First-principles data

formula; space group; system; theory; remark; result; expt.
Ru2CoCuAl4; P4mm; -; PBEsol; -; "stiffness matrix element C13 130.2 GPa; stiffness matrix element C33 297.0 GPa; stiffness matrix element C44 114.7 GPa; maximum local spin moment 0.306 Bohr magnetons; Hill-averaged Poisson ratio 0.271; aggregate compressional wave velocity V_P 6.668 km s⁻¹"; -
monoclinic Sc6Ge2PTe3; C2/m, monoclinic; -; LDA; -; DOS within ~0.4 eV of E_F 0.303 states/eV per atom; -
trigonal Mg3Y2Au4; P-3m1, trigonal; (10-10) facet, film 8.2 angstroms in thickness; r2SCAN+D3(BJ); doubtful: the cells may differ in a second way, such as a distortion that only some of them made, so their differences needn't come from the stated change; electron work function 3.35 eV; -
trigonal CaMg2PBi; P3m1, trigonal; -; HSE06; -; heat of formation -0.81 eV/atom; -
CsCuF3; P4/mbm; (100) surface, 9.7 Å film; HSE06; doubtful: this k-mesh is coarse for a metal; conduction band minimum below the vacuum level 4.40 eV; -
tetragonal Au12AgZn3; P4/mmm, tetragonal; neutral Ag self-interstitial (Ag_i), pure-element reservoirs, 32-atom supercell; AM05; doubtful: it includes the strain energy of another functional's geometry; E_form 2.76 eV; -
monoclinic Ag2CO3; P2_1/m, monoclinic; substitutional Ga impurity at the Ag site (Ga_Ag), 1/12 substitution; r2SCAN0; -; "computed maximum gap around the Fermi energy 3.203 eV; computed ε(lowest unoccupied) − ε(highest occupied) 3.203 eV"; undoped Ag2CO3 (monoclinic, P21/m): band gap 2.36 eV (powder, UV-vis diffuse reflectance)
MgAs2O6; P-31m; neutral As vacancy, 27-atom cell; GAM; -; "net spin magnetic moment per cell 5 Bohr magnetons; maximum local spin moment 0.618 Bohr magnetons"; -
tetragonal Fe4Co7Pt3; P4mm, tetragonal; substitutional Ag impurity at the Fe site (Ag_Fe) (site 1 of 4), 25% Ag-doped; r2SCAN; -; mean dopant–neighbour distance over the 8 closest atoms 2.754 Å; -
monoclinic SrPd4Al8; C2/m, monoclinic; -; r2SCAN; -; "cell parameter a 10.42 Å; unit-cell parameter b 8.906 Å; c-axis lattice parameter 5.409 Å"; -
B2 PdCu; Pm-3m, cubic; substitutional Ge impurity at the Pd site (Ge_Pd), 1/16 substitution; r2SCAN; -; "cell parameter a 2.978 Å; mean dopant–neighbour distance over the 8 closest atoms 2.558 Å; relative change in volume per atom -0.200 %"; -
monoclinic PtInF6; C2/m, monoclinic; substitutional Sn impurity at the In site (Sn_In), 1/4 substitution; rVV10; -; DOS within ~0.4 eV of E_F 0.268 states/eV per atom; -
Pb2PdCl6; P21/c; (001) surface, 4.0 Å film; HSE06; -; surface energy per unit area 0.09 J m-2; -
rhombohedral PrAlH6; R-3m, rhombohedral; (11-20) facet, film 6.3 angstroms in thickness; HSE06; -; conduction band minimum below the vacuum level 2.83 eV; -
Tl2MnSnCl6; R-3; (11-20) surface, 11.1 Å film; PBEsol; not the ground state; conduction band minimum below the vacuum level 3.80 eV; -
Ta3W; R-3m; neutral H interstitial, 32-atom cell; PBEsol; -; DOS within ~0.4 eV of E_F 0.995 states/eV per atom; -
tetragonal Ti5Co4Al; P4/mmm, tetragonal; (101) facet, film 8.5 angstroms in thickness; PBEsol; -; computed energy band gap 0.00 eV; -
ZrBi; P4/nmm; -; PBEsol; -; heat of formation -0.42 eV/atom; -
monoclinic Pb6S5; C2/m, monoclinic; -; LDA; doubtful: it includes the strain energy of another functional's geometry; heat of formation -0.46 eV/atom; -
BaTa2O6; P-31m; (11-20) surface, 5.3 Å film; BEEF-vdW; -; ionization potential (IP) 6.54 eV; -
orthorhombic Ta2TiNb3Mo10; Amm2, orthorhombic; -; PBEsol; -; "DOS within ~0.4 eV of E_F 0.653 states/eV per atom; shear modulus (VRH average) 97.50 GPa; E_VRH 257.9 GPa; max. Γ phonon freq. (computed cell) 283.6 1/cm; mixing enthalpy with respect to I4/mmm TaNb2Mo5 and I4/mmm TaTi2Mo5 -6.044 meV per atom; Hill-averaged Poisson ratio 0.323"; -
Pd8Al; -; film, in (001) orientation,, thickness ~8 Å, Si replacing the outermost Al atoms; HSE06; -; DOS within ~0.2 eV of E_F 0.617 states/eV per atom; -
LiO3; Imm2; (010) surface, 12.4 Å film; PBEsol; -; surface energy per unit area 0.47 J m-2; -
fergusonite YTaO4; C2/c, monoclinic; substitutional Te impurity at the Ta site (Te_Ta), 1/4 substitution; r2SCAN; -; "net spin magnetic moment per cell 1 Bohr magnetons; maximum local spin moment 0.186 Bohr magnetons"; -